First-principles data

PBEsol run on K₃ScCl₆ (Fm-3m) finished: calculated lowest direct bandgap = 4.084 eV
PET-OMat-S (machine-learned potential) run on SrSnO₃ (strontium stannate) (Imma), +2.4% uniaxial strain along [100], other dimensions held finished: strain energy = 5.747 meV per atom, axial stress under uniaxial loading (tensile positive) = 5.435 GPa
PBEsol run on Mg3Zn3W2N8 (Pm), +1.5% biaxial strain in the (001) plane finished: electron band mass = 1.19 m_0
PBEsol run on Cd₃BeS₂Se₂ (Cmm2) finished: lowest optical-branch frequency at the BZ center (negative for an imaginary mode) = 47.39 cm^-1
PW91 run on MnPdCoPt₅ (Pmm2), on the lattice of MnPdCoNi5 finished: density of states within about 0.2 eV of the Fermi energy = 1.050 states/eV per atom, spin polarization P close to the Fermi level = 23.53 %, largest local magnetic moment (spin contribution) = 2.795 μB
r2SCAN run on Zn2Cd4SeTe5 (Pmm2), +2.4% biaxial strain in the (010) plane finished: unit-cell parameter a = 4.579 Å, unit-cell parameter b = 4.390 Å, length of lattice vector c = 19.56 Å, mass per unit volume = 5.479 g/cc, ⟨dNN⟩ = 2.732 Å, d_min(Cd–first shell) = 2.699 Å
GFN1-xTB (tight binding) run on In₄PAs₃ (R3m), +4.5% biaxial strain in the (0001) plane, other dimensions held finished: strain energy = 39.94 meV per atom, direction-averaged in-plane stress σip (positive for tension) = 4.641 GPa
PBE run on InGaNAs (R3m) finished: elastic constant C44 = 29.14 GPa
SevenNet-l3i5 (machine-learned potential) run on CoRuPt₂Ni₄ (Pmmm) finished: volume = 12.5 Å³/atom
PBEsol run on AlScInN₃ (C2/m), C2 order with 57% unlike pairs finished: hole conductivity effective mass (directional harmonic mean) = 0.559 m_0, energy difference ΔE with respect to the Imm2 ordered configuration = -14.13 meV per atom
PBE+D3 run on ZnSnCSe (I212121), -0.75% uniaxial strain along [010] finished: volume = 19.7 Å³/atom
PET-OMAD-S (machine-learned potential) run on InGa₃O₆ (Cm), at 6 GPa finished: volume = 10.5 Å³/atom
SCAN run on AgIn (P3m1), -0.8% uniaxial strain along [0001] finished: volume = 20.7 Å³/atom
PET-OMat-S (machine-learned potential) run on hcp yttrium (P6₃/mmc) finished: volume = 32.9 Å³/atom; vs measured: volume = 33.18 Å³/atom (diffraction)
GFN1-xTB (tight binding) run on TaSi4C5 (R3m) finished: volume = 11.8 Å³/atom
SevenNet-0 (machine-learned potential) run on Ni₃ZnSi (Pm-3m) finished: lowest optical-branch frequency at the BZ center (negative for an imaginary mode) = -171.7 cm^-1
PBEsol run on Au (gold) (I4/mmm) finished: elastic constant C44 = 42.93 GPa
GW (G₀W₀@PBE) run on Rb₂Mg₂SbBi (P4mm), -2% uniaxial strain along [001] finished: calculated band-gap energy = 1.07 eV
PBEsol run on CuMnOS (Pm) finished: mass per unit volume = 5.376 g/cc, ⟨dNN⟩ = 2.030 Å, unit-cell parameter a = 5.476 Å, unit-cell parameter b = 3.291 Å, length of lattice vector c = 5.709 Å, interaxial angle β in the conventional cell = 90.19 deg
PBE run on rock salt sodium bromide (Fm-3m), +2.4% biaxial strain in the (001) plane finished: strain energy = 3.109 meV per atom, direction-averaged in-plane stress σip (positive for tension) = 0.908 GPa
PBEsol run on Mo₂CoNi (Pmmm), on the lattice of Fe2CoNi finished: ⟨dNN⟩ = 2.467 Å, ⟨dNN⟩ (Mo site, 12-fold coordination) = 2.477 Å
GFN1-xTB (tight binding) run on Pb₆ZnTe₇ (R-3m) finished: bulk elastic modulus = 83 GPa
PBEsol run on In₅P₄Sb (R3m), +1% biaxial strain in the (11-20) plane finished: length of lattice vector c = 52.73 Å, mass per unit volume = 4.960 g/cc, ⟨dNN⟩ = 2.580 Å, d_min(Sb–first shell) = 2.730 Å, distance from antimony to the furthest atom in its first coordination sphere = 2.836 Å, strain along the (11-20) plane normal = -0.817 %
PBE run on LaYTa₂O₈ (P2), +1% uniaxial strain along [010] finished: volume = 13.4 Å³/atom